When Sc2SnO [P63/mmc] is calculated with r2SCAN+rVV10, the formation enthalpy is -1.89 eV per atom.
We ran r2SCAN meta-GGA on RbVO3 [Pbcm] and found that its mean atomic volume is 17.2 Å^3/atom. When it is measured, the volume is 17.18 Å³/atom (diffraction).
We ran r2SCAN+rVV10 on CuSnPSe [R3m] and found that its mean atomic volume is 22.7 Å^3/atom.
We ran r2SCAN+rVV10 on AgAlGeSe4 [I-4] and found that its ρ is 5.00 g/cc, its decomposition energy (negative if stable) is -8 meV atom⁻¹ and its atomisation energy per atom is 3.66 eV per atom.
When Tl4Nb4O13 [F-43m] is calculated with r2SCAN+rVV10, the maximum local magnetic moment is 0.56 μB, the magnetic polarization J is 0.08 T and the magnitude of the spin polarisation P at the Fermi energy is 12 %.
We ran G0W0@r2SCAN on orthorhombic indium monosulfide [Pnnm] (start: r²SCAN) and found that its minimum direct band gap E_g (G0W0 on r2SCAN) is 2.52 eV and its energy difference between the lowest direct and fundamental quasiparticle gaps (G₀W₀, r²SCAN starting point) is 0.57 eV. As measured, it has a smallest direct gap of 2.58 eV (orthorhombic, single crystal, 10 K, optical absorption).
We ran r2SCAN0 on Hf7Sn8TcF48 [Fm-3m] and found that its ρ is 3.95 g/cc and its decomposition energy (negative if stable) is 85 meV atom⁻¹.
We ran r2SCAN+rVV10 on B33 HfPt and found that its ρ is 16.81 g/cc, its decomposition energy (negative if stable) is -133 meV atom⁻¹, its atomisation energy per atom is 7.61 eV per atom and its DOS at the Fermi level is 0.39 per eV per atom.
When Ti7Pt3 [C2/m] is calculated with r2SCAN meta-GGA, the magnetic moment is 0.00 μB/atom.
When lithium orthozirconate [Cmcm] is calculated with r2SCAN+rVV10, the calculated bandgap is 5.10 eV.
When HfTi2P [P42/n] is calculated with r2SCAN meta-GGA, the ρ is 7.62 g/cc, the decomposition energy (negative if stable) is 70 meV atom⁻¹, the atomisation energy per atom is 5.65 eV per atom and the DOS at the Fermi level is 0.60 per eV per atom.
When Zn on In's site in InAlP2 [P-4m2] is calculated with the study of a defect (r2SCAN, against HSE06's band edges), the mid-gap defect formation energy in the most favourable chemical-potential limit is 0.03 eV.
We ran the study of a defect (r2SCAN, against HSE06's band edges) on an As interstitial in scandium pyrogermanate [Fd-3m] and found that its mid-gap defect formation energy in the most favourable chemical-potential limit is 6.71 eV and its interstitial formation energy at mid-gap (elemental reference) is 6.71 eV.
We ran the study of doping limits (r2SCAN+rVV10, against HSE06's band edges) on Ag2CdSnSe3S [Cm] and found that its n-type doping limit (E_CBM − E_F) is 0.007 eV and its p-type doping limit relative to the valence band maximum is 0.24 eV.
When the LaNi3PdGa (11-2) surface [P2/m] (spin-paired calculation) is calculated with r2SCAN meta-GGA, the surface energy σ is 1.58 J/m2.
When Zn8Ge8Sb15P [C2] is calculated with HSEsol, the mean atomic volume is 27.1 Å^3/atom.